Computed values

half-Heusler VRuSb [F-43m], (110) surface, 10.6 Å film by r2SCAN+rVV10 (remark: doubtful: the gap is so narrow that the bands may be crossed or inverted) → computed band gap 0.1 eV
orthorhombic VTiZrN4 [Cmc21, No. 36] by DFT (PBEsol) → computed band gap 0.0 eV
monoclinic CdAg2GeSe3Te [Cm, No. 8], (010) facet, 12.6 Å thick film by HISS → computed band gap 2.0 eV
monoclinic lanthanum titanium trioxide [C2/m, No. 12], (001) facet, 11.7 Å thick film by r2SCAN meta-GGA → computed band gap 0.1 eV; vs measured: bulk LaTiO3 (Pnma): band gap = 0.1 eV (300 K, optical conductivity)
monoclinic Al2S2Se [C2/m, No. 12] by HISS → computed band gap 3.3 eV
trigonal Hf2C [P-3m1, No. 164] by HSE06 hybrid DFT → computed band gap 0.0 eV
hexagonal Al3ZnSc2 [P63/mmc, No. 194], (10-10) facet, 9.2 Å thick film by HSE06 hybrid DFT → computed band gap 0.0 eV
rhombohedral ZrYP2 [R-3m, No. 166], (11-20) facet, 13.3 Å thick film by HSE06 hybrid DFT → computed band gap 0.0 eV
rhombohedral Pd3Pt2Y [R-3m, No. 166] by HSE06 hybrid DFT → computed band gap 0.0 eV
orthorhombic Ag2CoSc3 [Cmmm, No. 65], (010) facet, 13.7 Å thick film by HSE12s → computed band gap 0.0 eV
U2Pt2Sn [P4/mbm] by HSE06 hybrid DFT → computed band gap 0.0 eV; vs measured: U2Pt2Sn (P42/mnm): band gap = 0 eV (a metal, no gap)
hexagonal Zr7Hf2 [P-62m, No. 189], (10-10) facet, 22.4 Å thick film by r2SCAN meta-GGA → computed band gap 0.0 eV
tetragonal RaPo3 [P4/mbm, No. 127], (100) facet, 12.3 Å thick film by HSE06 hybrid DFT → computed band gap 1.2 eV
monoclinic Cr2TiTe2S4 [Cm, No. 8] by rVV10 → computed band gap 0.0 eV
monoclinic GaSrF5 [C2/c, No. 15] by HSE06 hybrid DFT → computed band gap 8.2 eV
orthorhombic NiPt2Zr3Ge3 [Imm2, No. 44] by r2SCAN+rVV10 → computed band gap 0.9 eV